| Compound | Symmetry | System | Theory | Remark | Result | measured |
|---|---|---|---|---|---|---|
| cubic strontium difluoride | Fm-3m | O-for-F substitution, 1 out of 16 | LDA | - | M_tot per cell 1 Bohr magnetons; maximum spin magnetic moment on a single atom 0.887 Bohr magnetons | - |
| NbAs | I41md | (100) surface, 5.2 Å film | HSE03 | doubtful: the k-mesh, or the interpolation on it, may be too coarse | E_vac − E_F 4.54 eV | - |
| Na2HgSn | F-43m | (110) surface, film 5.1 angstroms in thickness | PBE | doubtful: it includes the strain energy of another functional's geometry | specific surface energy 0.27 J/m2 | - |
| Li4AgCuSb2 | R3m | (11-20) surface, 9.2 Å film | vdW-DF-C09 | - | calculated smallest valence-to-conduction band gap at the same k-point 0.348 eV | - |
| TiMoN2 | P3m1 | In-for-Mo substitution (site 2 of 2), 1 out of 8 | r2SCAN | - | a-axis lattice constant 2.891 Å; lattice parameter c 11.15 Å; mean dopant–neighbour distance over the 6 closest atoms 2.338 Å; change in average atomic volume 2.139 % | - |
| WMo3S8 | Pm | sheet, 2 layers | HSE06@PBE | - | calculated band-gap energy 1.81 eV | - |
| RhCo | P6_3/mmc | - | PBEsol | - | average volume per atom 12.2 A^3/atom | - |
| rhombohedral chromic chloride | R-3 | neutral Cl-site vacancy, 32 atoms per supercell | HSEsol | doubtful | calculated max. energy gap near E_F 1.003 eV | undoped CrCl3 (R-3): optical gap = 1.76 eV (single crystal, low-temperature absorbance) |
| Lu2FeNi3B4C2 | C222 | - | LDA | - | average volume per atom 10.0 A^3/atom | - |
| MnCoAlSi | F-43m | Bi-for-Si substitution, 1 out of 8 | PBEsol | doubtful | energy of substitution 4.06 eV | - |
| CdZnO2 | Pmn21 | neutral Zn vacancy, 32-atom cell, from the pure elements | r2SCAN+rVV10 | doubtful: it includes the strain energy of another functional's geometry | defect formation enthalpy ΔH_f 6.37 eV | - |
| HfGeZrTiO8 | P2 | - | PBEsol | - | density 5.753 g/cm^3; avg. NN distance r_NN 1.928 Å; a-axis lattice constant 5.427 Å; lattice constant b 5.445 Å; lattice parameter c 5.724 Å; β (conventional cell) 117.8 degrees | - |